Calculated properties

CuHgSeCl in Pbam by hybrid DFT (HSE06) -> calculated band gap Eg 1.59 eV
Ca2Cu(PO4)2 in C2/m by r²SCAN+U+rVV10 -> E_form -2.73 eV/atom
magnesium vanadium oxide Mg4VO5 in C2/m by DFT (r2SCAN) -> elastic shear modulus 129 GPa, Young's modulus E 310 GPa
β-gallium monoselenide by r²SCAN+rVV10 -> elastic shear modulus 20 GPa, Young's modulus E 49 GPa
vanadyl molybdate (VMoO5) in P4/n by r²SCAN+U+rVV10 -> E_form -2.13 eV/atom
CsGaS2-mC16 by DFT (r2SCAN) -> density 3.51 g/cm3, decomposition energy (negative if stable) 12 meV/atom, atomisation energy per atom 3.61 eV/atom
chalcopyrite BeGeP2 by evGW0 from r²SCAN -> minimum direct band gap (evGW0) 2.17 eV
disilver tungstate (Ag2WO4) in Pnnm, gap: HSE06, wavelength: 589, thickness: 500 by r²SCAN with independent particles and HSE06's gap -> polarization-dependent absorption edge shift 0.07 eV, optical absorption coefficient α at 589 nm 0.00 per μm, maximum theoretical power conversion efficiency (PCE) of a solar absorber layer 500 nm thick 0.5 %, high-frequency dielectric constant ε∞ in the independent-particle approximation 4.75, νd 20.2
intermetallic SrCaZn3 in Cmcm by r²SCAN+rVV10 -> density 4.26 g/cm3, decomposition energy (negative if stable) 36 meV/atom, atomisation energy per atom 2.06 eV/atom, DOS at EF 0.70 per eV per atom
tetragonal yttrium digermanate, temperature: 300 by Boltzmann equation in the hybrid HSE06 -> HSE06 lattice thermal conductivity κ_lat at 300 K, averaged over x, y and z 4.66 W/mK, HSE06-BTE phonon thermal conductivity at 300 K, minimised over all directions 4.49 W/mK, highest-to-lowest directional ratio of lattice thermal conductivity κl at 300 K obtained by solving the BTE with HSE06 1.12, average phonon broadening relative to mode frequency at 300 K from the BTE with the HSE06 hybrid functional 1.90 %, relative coherence contribution to the lattice thermal conductivity at 300 K (BTE, HSE06) 13.49 %
vanadium rhodium carbide V2RhC in P63/mmc by DFT (r2SCAN) -> electrical resistivity of a square nanowire 8 nm wide at 300 K (r2SCAN, with any SOC correction) 29.3 uOhm cm, electron Drude lifetime τD at T = 300 K from r2SCAN, with spin–orbit correction if any 10.6 fs, Ziman resistivity ρe-ph at T = 77 K (r²SCAN plus SOC correction, if any) 2.38 uOhm cm, r2SCAN plasma frequency 4.45 eV, temperature coefficient of the phonon-limited resistivity at 300 K (r2SCAN, with any spin-orbit correction) 0.405 % per K, resistivity anisotropy ρ_max/ρ_min (r2SCAN, with any spin-orbit correction) 1.57
intermetallic GdAgSn in P63mc by DFT (r2SCAN) -> largest site-resolved magnetic moment 7.15 Bohr magnetons, magnetization 0.00 T, Fermi-level spin polarization magnitude 0.00 %, E(lowest non-FM order) − E(FM) -15 meV per magnetic atom; vs measured: ordered moment = 7.2 μB (polycrystal, for Gd, 4 K, neutron powder diffraction)